Computed values

Compound, Space group, System, Method, Calculated E_gap [eV], experiment
monoclinic In₅YN₆, P2/m, lattice fixed to that of YSc₅N₆, GGA-PBE, 0.6, -
rhombohedral NbTaNa₂O₆, R3, -, r²SCAN, 3.3, -
zincblende aluminum phosphide, F4̄3m, +1.6% axial strain along [110] at fixed cross-section, B3LYP, 2.9, "unstrained AlP (F-43m): band gap = 2.45 eV (300 K, indirect)"
rocksalt sodium chloride, -, -, rSCAN, 5.9, band gap = 8.8 eV (cubic)
hexagonal Mo₃W₂N₅, P6̄m2, uniaxial strain ε = +0.8% along [0001], r2SCAN+rVV10, 0.0, -
B5AlN6, R3, +1% uniaxial strain along [0001], HSE06@PBE, 6.6, -
trigonal MgBa₂Br₆, P3̄m1, -, r2SCANh, 3.9, -
W3Mo5, Cmm2, "+3.6% uniaxial strain along [100], other dimensions held", WC, 0.0, -
orthorhombic LaScO3, Pnma, +3% uniaxial strain along [001], GGA-PBEsol, 3.8, unstrained LaScO3 (Pnma): band gap = 6.0 eV (onset of optical conductivity)
Ta3Ag, P2/m, on the lattice of Mo3Ag, GGA-PBEsol, 0.0, -
cubic In₅AuSe₈, F4̄3m, -, HSE, 0.0, -
tetragonal NbFeSn₂O₆, P4/mmm, at p = 6 GPa, GGA-PBEsol, 0.0, -